Calculated properties

| formula | symmetry | case | theory | theoretical band gap [eV] | lab value |
|---|---|---|---|---|---|
| Sc₂GaN₃ | Immm, orthorhombic | with the lattice vectors of Sc₂InN₃ | LDA (VWN) | 0.75 | - |
| Cd5SeTe4 | R3m | -3.6% biaxial strain in the (0001) plane, other dimensions held | optB88-vdW | 0.45 | unstrained Cd5SeTe4 (alloy, F-43m): band gap 1.43 eV (photoluminescence) |